Calculated properties

According to PET-OMAD-S (machine-learned potential), WPdTe3Se [P3m1] has a shear modulus (Hill average) of 16.40 GPa, a Young's modulus (Hill average) of 44.77 GPa, an elastic constant C11 of 96.14 GPa, an elastic constant C12 of 47.88 GPa, an elastic constant C13 of 42.69 GPa and an elastic constant C33 of 58.52 GPa.
According to r2SCAN meta-GGA, CsTlRuF6 [F-43m] has a density of 5.407 g/cm³, a mean distance to the nearest neighbour of 2.196 Å, a lattice constant a of 8.788 Å and a mean distance from the Cs site to its 12 nearest neighbours of 3.118 Å.
According to GW (G0W0 from r2SCAN), SnGeSSe [Pm] (shear strain of +0.75% between the [100] and [001] directions) has a calculated band gap of 0.70 eV.
At the DD-r2SCANH level, Cd3Se2S [Pm] shows a calculated smallest direct gap of 1.806 eV.
According to DFT-LDA, TaCo4Cu [F-43m] (under biaxial strain of +3% in the (001) plane) (remark: doubtful) has a net moment of 0.48 μB per atom.
According to vdW-DF2, BaSrIrMg [R3m] (+2.4% equibiaxial strain in (0001), other strain components zero) has a density of states within about 0.2 eV of the Fermi level of 0.699 states/eV per atom.
According to r2SCAN meta-GGA, CoNi2InSb [P-6m2] (+1.5% uniaxial strain along [1-100]) has a lattice constant a of 4.176 Å, a lattice constant c of 5.146 Å, a density of 8.929 g/cm³, a mean distance to the nearest neighbour of 2.469 Å, a shortest distance from In to its first shell of neighbours of 2.573 Å and a longest distance from In to its first shell of neighbours of 2.747 Å.
According to HSE06 hybrid DFT, Ba2BiTaO6 [C2/m] (+3% biaxial strain in the (010) plane, other dimensions held) has a calculated band gap of 3.59 eV. When Ba2BiTaO6 (R-3) is measured, the band gap is 3.2 eV (film, 40 nm, optical absorption).
According to MVS, Rb6OSe2 [P-3m1] has a mean electron mass of 0.36 electron masses.
At the HSE06 hybrid DFT level, Rb2NaTa3O9 [P-3m1] shows a calculated band gap of 3.48 eV.
At the optB88-vdW level, PtNi2Sn4 [R-3m] shows a density of states within about 0.2 eV of the Fermi level of 0.363 states/eV per atom.
According to DFT (PBEsol), Ni2AuSn4 [R-3m] (external pressure of 4 GPa) has a density of states within about 0.2 eV of the Fermi level of 0.345 states/eV per atom.
According to r2SCAN meta-GGA, Ti2GeN [R-3m] has a density of states within about 0.2 eV of the Fermi level of 0.614 states/eV per atom and a mean Fermi velocity of 4.130 10⁵ m/s.
According to r2SCAN meta-GGA, OsBi6O12 [R-3] (external pressure of 4 GPa) has a change in volume of -3.796 %.
According to HSE06 hybrid DFT, PtAg3 [I4/mmm] has an elastic constant C13 of 110.5 GPa, an elastic constant C33 of 146.7 GPa, an elastic constant C44 of 60.14 GPa, a Poisson's ratio (Hill average) of 0.358, a longitudinal speed of sound in a polycrystal of 3.684 km/s and a transverse speed of sound in a polycrystal of 1.733 km/s.
According to HSE06 hybrid DFT, YAl3O6 [R-3] has a calculated band gap of 6.92 eV.
According to PET-OMat-S (machine-learned potential), Ca2ScAuS6 [Fm-3m] has an energy of formation of -0.80 eV per atom.
According to DFT (PBEsol), Ti4CoCu3 [Pmm2] has a density of states within about 0.2 eV of the Fermi level of 1.075 states/eV per atom, a spin polarisation near the Fermi level of 5.88 % and a largest spin moment on one atom of 0.153 μB.
At the HSE06+D3(BJ) level, MnFeSe2 [P-4m2] (+3% strain along the [001] axis, no transverse cell relaxation) shows a calculated band gap of 0.00 eV.
According to HSE12s, A15 Nb3Sn (under biaxial strain of -1% in the (110) plane) has a calculated band gap of 0.00 eV. In experiments on unstrained Nb3Sn (A15, Pm-3n), the band gap is 0 eV (a metal, no gap).
According to MACE-MPA-0 (machine-learned potential), CoPd4Al5 [P4/mmm] has an energy of formation of -0.81 eV per atom.
According to r2SCAN meta-GGA, Cu6Fe2GeS8 [P-4m2] (remark: not the ground state) has a volume of 17.4 Å³ per atom.
According to EV93, SiC [P3m1] (+2% uniaxial strain along [1-100]) has a mean electron mass of 0.36 electron masses. In experiments on unstrained SiC (phase not stated), the electron mass is 0.6 m_e (mean value).
At the WC level, cooperite (PtS) shows a calculated band gap of 0.40 eV. In the lab, it shows a band gap of 0.64 eV (tetragonal, B17, polycrystal, thermal gap, p-type).
According to BLYP, Sn2MgO3 [Pmn21] (-1% biaxial strain in the (001) plane) has a hole mass (harmonic mean over directions) of 0.555 m_e.
At the HSE06+D3 level, CSe2 [Pnma] shows a density of 2.822 g/cm³, a mean distance to the nearest neighbour of 1.688 Å, a lattice constant a of 9.263 Å, a lattice constant b of 7.139 Å, a lattice constant c of 6.049 Å and a mean distance from the Se site to its first shell of neighbours of 1.688 Å.
At the r2SCAN+SOC level, Nb8Tl [I4/mmm] shows a density of states within about 0.2 eV of the Fermi level of 0.989 states/eV per atom.
At the DFT (PBEsol) level, Ti4NbCo5 [P4/mmm] (external pressure of 16 GPa) (remark: doubtful) shows a density of states within about 0.2 eV of the Fermi level of 1.002 states/eV per atom and a largest spin moment on one atom of 0.576 μB.
At the r2SCAN meta-GGA level, Ba2ZnO3 [Immm] (+1% strain applied along the [100] axis) shows an energy relative to the unstrained cell of 0.424 meV/atom and a uniaxial stress, positive in tension of 0.941 GPa.
According to SOGGA, Ti5In3 [P63/mcm] has an energy of formation of -0.11 eV per atom.
According to DFT (PBEsol), BeCd5S6 [P3m1] has a volume of 23.1 Å³ per atom.
At the PET-OMat-S (machine-learned potential) level, ZnS [P63mc] shows a volume of 20.2 Å³ per atom. When ZnS (4-layer polytype, P63mc) is measured, the volume is 19.81 Å³/atom (diffraction).